Simulation summary

When AlNbTiC (P-6m2) is calculated with PET-MAD-S 1.6 (machine-learned potential), the elastic modulus C44 is 138.9 GPa, the Voigt-Reuss-Hill Poisson ratio ν_VRH is 0.191, the speed of sound (longitudinal, polycrystalline) is 7.733 km s⁻¹, the transverse wave speed cT in a polycrystalline solid is 4.778 km s⁻¹ and the elastic Debye temperature θD is 649.2 K.
We ran PET-OMAD-S (machine-learned potential) on Ti2Hf2C3N (R-3m) and found that its elastic modulus C44 is 192.7 GPa.
When SnPbCs2Cl6 (P4/m) is calculated with PET-OMat-S+D3(BJ) (machine-learned potential), the elastic modulus C44 is 6.30 GPa.
When ordered InTe0.5Se0.25S0.25 (P3m1) is calculated with PET-OMAD-S+D3(BJ) (machine-learned potential), the elastic modulus C44 is 10.75 GPa and the Voigt-Reuss-Hill Poisson ratio ν_VRH is 0.305.
When PdAs2O6 (P-31m) is calculated with PET-OMat-S (machine-learned potential), the elastic modulus C44 is 41.49 GPa, the Voigt-Reuss-Hill Poisson ratio ν_VRH is 0.299, the speed of sound (longitudinal, polycrystalline) is 6.082 km s⁻¹, the transverse wave speed cT in a polycrystalline solid is 3.255 km s⁻¹ and the elastic Debye temperature θD is 485.2 K.
We ran MACE-MPA-0 (machine-learned potential) on NbV3C4 (P4/mmm) and found that its elastic modulus C44 is 148.0 GPa.
We ran SevenNet-0+D3(BJ) (machine-learned potential) on wurtzite CdS (P63mc) and found that its elastic modulus C44 is 11.50 GPa, its Voigt-Reuss-Hill Poisson ratio ν_VRH is 0.396, its speed of sound (longitudinal, polycrystalline) is 4.021 km s⁻¹, its transverse wave speed cT in a polycrystalline solid is 1.669 km s⁻¹ and its elastic Debye temperature θD is 191.4 K. When it is measured, the C44 is 15.3 GPa (greenockite, single crystal, 298 K, constant electric field), the Poisson's ratio is 0.364 (isotropic average of measured elastic constants), the longitudinal speed of sound is 4.5 km/s (300 K), the transverse speed of sound is 1.8 km/s (hexagonal, class 6mm, piezoelectrically stiffened shear mode v4D) and the Debye temperature is 215 K (wurtzite, calorimetric, low-temperature limit).
We ran PET-OMat-S+D3(BJ) (machine-learned potential) on InY2N3 (P-3m1) and found that its elastic modulus C44 is 85.30 GPa, its Voigt-Reuss-Hill Poisson ratio ν_VRH is 0.258, its speed of sound (longitudinal, polycrystalline) is 6.573 km s⁻¹, its transverse wave speed cT in a polycrystalline solid is 3.754 km s⁻¹ and its elastic Debye temperature θD is 517.9 K.